Crystal, Symmetry, Case, Theory, Remark, Result, measured
beta-copper(I) chloride, -, +1.6% uniaxial strain along [1-100], GFN1-xTB (tight binding), -, lowest optical phonon at the zone centre (negative if imaginary) 50.19 cm⁻¹, -
pyrite-type CdS2, Pa-3, -, DFT (PBEsol), -, lowest optical phonon at the zone centre (negative if imaginary) 48.30 cm⁻¹, -
ruthenium cobalt platinum silicide (RuCo2PtSi8), R3m, -, PET-OMat-S (machine-learned potential), -, lowest optical phonon at the zone centre (negative if imaginary) 54.43 cm⁻¹, -
anatase hafnium oxide, -, -0.5% biaxial strain in the (001) plane, vdW-DF, -, lowest optical phonon at the zone centre (negative if imaginary) 110.9 cm⁻¹, -
NiAs-type SnCu, -, "-4.5% uniaxial strain along [0001], other dimensions held", DFT (PBEsol), -, lowest optical phonon at the zone centre (negative if imaginary) 125.5 cm⁻¹, -
h-TiAl2, -, -, PET-OMat-S (machine-learned potential), -, lowest optical phonon at the zone centre (negative if imaginary) 212.9 cm⁻¹, -
anatase-type ZrO2, I41/amd, +1.5% biaxial strain in the (001) plane, DFT (PBEsol), -, lowest optical phonon at the zone centre (negative if imaginary) 136.6 cm⁻¹; mean electronic relative permittivity 4.494; long-wavelength refractive index (mean over directions) 2.120; birefringence (extraordinary less ordinary index) -0.043, "unstrained ZrO2 (baddeleyite, P21/c): size of the birefringence 0.07 (single crystal, at 589 nm); unstrained ZrO2 (phase not stated): electronic permittivity 4.8 (refractive index squared), refractive index 2.13"
scandium yttrium nitride (ScYN2), P3m1, -, DFT (PBEsol), -, lowest optical phonon at the zone centre (negative if imaginary) 225.4 cm⁻¹; mean electronic relative permittivity 7.230; long-wavelength refractive index (mean over directions) 2.689, -
ordered Ba0.5Sr0.5TiS3, P-6m2, -, SevenNet-l3i5 (machine-learned potential), -, lowest optical phonon at the zone centre (negative if imaginary) -110.6 cm⁻¹, -
B2 cobalt aluminide, -, +1% biaxial strain in the (110) plane, PET-MAD-S 1.6 (machine-learned potential), -, lowest optical phonon at the zone centre (negative if imaginary) 335.1 cm⁻¹, -
KNaTiF6, F-43m, -, DFT (PBE), -, lowest optical phonon at the zone centre (negative if imaginary) 17.81 cm⁻¹; mean electronic relative permittivity 2.058, -
intermetallic Pd2AgAu, Fm-3m, -, DFT (PBEsol), -, lowest optical phonon at the zone centre (negative if imaginary) 125.2 cm⁻¹, -
niobium phosphide, P-6m2, -2.25% biaxial strain in the (10-10) plane, PET-OMAD-S (machine-learned potential), -, lowest optical phonon at the zone centre (negative if imaginary) 379.1 cm⁻¹, -
rubidium cadmium antimonide (RbCdSb), P4/nmm, -1.2% biaxial strain in the (001) plane, DFT-LDA, -, lowest optical phonon at the zone centre (negative if imaginary) 32.17 cm⁻¹, -
Cd2TiO4, Pbam, on the lattice of Cd2SnO4, SevenNet-l3i5 (machine-learned potential), -, lowest optical phonon at the zone centre (negative if imaginary) -249.0 cm⁻¹, -
B2 ruthenium aluminide, -, -2.4% uniaxial strain along [001], DFT (PBE), -, lowest optical phonon at the zone centre (negative if imaginary) 309.6 cm⁻¹, -
silver lanthanum neodymium oxide (Ag2LaNdO4), I-4m2, -, MACE-MPA-0 (machine-learned potential), -, lowest optical phonon at the zone centre (negative if imaginary) -29.51 cm⁻¹, -
zinc indium sulfide, I-4, -, DFT (PBEsol), -, lowest optical phonon at the zone centre (negative if imaginary) 80.79 cm⁻¹; mean electronic relative permittivity 6.453; long-wavelength refractive index (mean over directions) 2.540, "ZnIn2S4 (R3m): refractive index 2.5 (single crystal, at 480 nm, interference fringes at 10 micrometre wavelength); ZnIn2S4 (layered): electronic permittivity 6 (in the basal plane, 300 K, infrared)"
AlPt3, Pm-3m, on the lattice of FePt3, SevenNet-0 (machine-learned potential), -, lowest optical phonon at the zone centre (negative if imaginary) 77.47 cm⁻¹, -
ordered InSe0.5S0.5, -, 2D form, r2SCAN meta-GGA, -, lowest optical phonon at the zone centre (negative if imaginary) 41.31 cm⁻¹, -
yttrium scandium gallium nitride (Y3Sc2GaN6), Cm, -, PET-MAD-S 1.6 (machine-learned potential), -, lowest optical phonon at the zone centre (negative if imaginary) 72.09 cm⁻¹, -
germanium dioxide, I4_1/amd, -, MACE-MPA-0 (machine-learned potential), -, lowest optical phonon at the zone centre (negative if imaginary) 185.6 cm⁻¹, -
cubic perovskite potassium niobate, -, +2% biaxial strain in the (001) plane, PET-MAD-S 1.6+D3(BJ) (machine-learned potential), -, lowest optical phonon at the zone centre (negative if imaginary) -276.2 cm⁻¹, -
Fe2Ge3, P-4c2, -, MACE-MPA-0 (machine-learned potential), -, lowest optical phonon at the zone centre (negative if imaginary) -27.07 cm⁻¹, -
molybdenum disulfide, -, "2D form, -1.5% uniaxial strain along a shortest lattice vector", PET-OMAD-S (machine-learned potential), -, lowest optical phonon at the zone centre (negative if imaginary) 264.7 cm⁻¹, -
antimony telluride, -, "2D form, -0.5% biaxial strain in its plane", PET-OMAD-S+D3(BJ) (machine-learned potential), -, lowest optical phonon at the zone centre (negative if imaginary) 46.65 cm⁻¹, -
ilmenite-type zinc metastannate, -, +2% biaxial strain in the (0001) plane, rigid-ion Morse (force field), -, lowest optical phonon at the zone centre (negative if imaginary) 114.0 cm⁻¹, -
KCuH3, Pm-3m, -, r2SCAN meta-GGA, -, lowest optical phonon at the zone centre (negative if imaginary) 193.8 cm⁻¹, -
Cu6S4SeTe, P3m1, -, DFT (PBEsol), -, lowest optical phonon at the zone centre (negative if imaginary) 26.08 cm⁻¹, -
intermetallic Fe6Co5Ni, Cmmm, -, PET-OMat-S (machine-learned potential), -, lowest optical phonon at the zone centre (negative if imaginary) 105.5 cm⁻¹, -
PtS2, P-3m1, -, rev-vdW-DF2, -, lowest optical phonon at the zone centre (negative if imaginary) 293.0 cm⁻¹, -
hcp rhenium, P6_3/mmc, -0.8% uniaxial strain along [1-100], DFT (PBE), doubtful, lowest optical phonon at the zone centre (negative if imaginary) 86.20 cm⁻¹, -